{"compound": "GeSi3", "space_group": "P2/m", "system": "-1.6% biaxial strain in the (100) plane", "method": "GFN1-xTB (tight binding)", "remark": "without LO-TO splitting", "top optical phonon [cm-1]": 454, "measured": "Si0.75Ge0.25 (diamond-type random alloy, Fd-3m): highest zone-centre phonon 502 cm⁻¹ (film, 300 K, Raman scattering)"}
{"compound": "hcp Nb", "space_group": "P63/mmc", "method": "AM05", "volume [Å³/atom]": 17.9, "measured": "Nb (Im-3m): volume 17.98 Å³/atom (diffraction)"}
{"compound": "HfGeSi2O8", "space_group": "Immm", "method": "MACE-MPA-0 (machine-learned potential)", "energy of formation [eV/atom]": -2.65}
{"compound": "Fe₂SeTe", "space_group": "P3m1, no. 156", "method": "PBE", "net moment [μB/atom]": 0.00}
{"compound": "NbVO₄", "space_group": "Cmmm, no. 65", "method": "PBEsol", "lattice constant a [Å]": 6.568, "lattice constant b [Å]": 6.661, "lattice constant c [Å]": 2.954, "density [g/cm³]": 5.341, "mean distance to the nearest neighbour [Å]": 1.972, "shortest distance from O to its first shell of neighbours [Å]": 1.962}
{"compound": "ZrHf₂GeO₈", "space_group": "Cmmm, no. 65", "method": "r2SCAN", "volume [Å³/atom]": 11.7}
{"compound": "hcp magnesium", "system": "-0.8% isotropic strain within the (112̄0) plane", "method": "vdW-DF-cx", "density of states within about 0.2 eV of the Fermi level [states/eV per atom]": 0.368, "energy relative to the unstrained cell [meV/atom]": 0.885, "mean in-plane stress, positive in tension [GPa]": -0.776}
{"compound": "Ag₂CO₃ (silver carbonate)", "space_group": "P1̄, no. 2", "system": "keeping the Na₂CO₃ lattice", "method": "PBE", "mean distance to the nearest neighbour [Å]": 1.612, "mean distance from the Ag site to its first shell of neighbours [Å]": 2.543}